At the PBE+D3(BJ) level, GeSSe (P3m1) shows a ΔEf of -0.23 eV atom⁻¹.
At the GW (G0W0 from PBE) level, TiSiO4 (Cmmm) (uniaxial strain ∥ [001]: +4.5%, transverse dimensions constant) shows a computed Eg (direct) of 2.760 eV.
At the r2SCAN meta-GGA level, HgY (Pm-3m) shows a K0 of 73 GPa.
At the DFT (PBEsol) level, rhombohedral AlF3 (same cell size and shape as GaF3) shows a K0 of 22 GPa. When unstrained AlF3 (R-3c) is measured, the bulk modulus is 53.06 GPa (powder, 295 K, diamond-anvil X-ray diffraction).